According to MACE-MPA-0 (machine-learned potential), orthorhombic iridium monoboride (IrB) (space group Pnma, #62) has a cell volume per atom of 11.1 Å³/atom. According to r²SCAN, SC16 gallium(III) arsenide (space group Pa-3, #205) (+0.75% biaxial strain in the (111) plane) has a cell volume per atom of 21.3 Å³/atom. When unstrained GaAs (F-43m) is measured, the volume is 22.59 Å³/atom (diffraction). According to PET-OMAD-S (machine-learned potential), trigonal ordered Sn0.5Ge1.5C (space group P3m1, #156) (+1.6% biaxial strain in the (0001) plane) has a cell volume per atom of 17.1 Å³/atom. According to SevenNet-0 (machine-learned potential), tetragonal Ca3BeN2O (space group P4/mmm, #123) has a cell volume per atom of 14.6 Å³/atom. At the DFT-LDA level, BaTa2As2O11 (space group R-3m) shows a cell volume per atom of 15.1 Å³/atom. According to GGA-PBEsol, monoclinic Cd6S2TeSe3 (space group Cm, #8) has a cell volume per atom of 27.9 Å³/atom. According to PET-OMAD-S (machine-learned potential), YZrAs2 (space group R-3m) has a cell volume per atom of 21.5 Å³/atom. At the PET-OMat-S (machine-learned potential) level, cubic ScTiMn4 intermetallic (space group F-43m, #216) shows a cell volume per atom of 13.2 Å³/atom.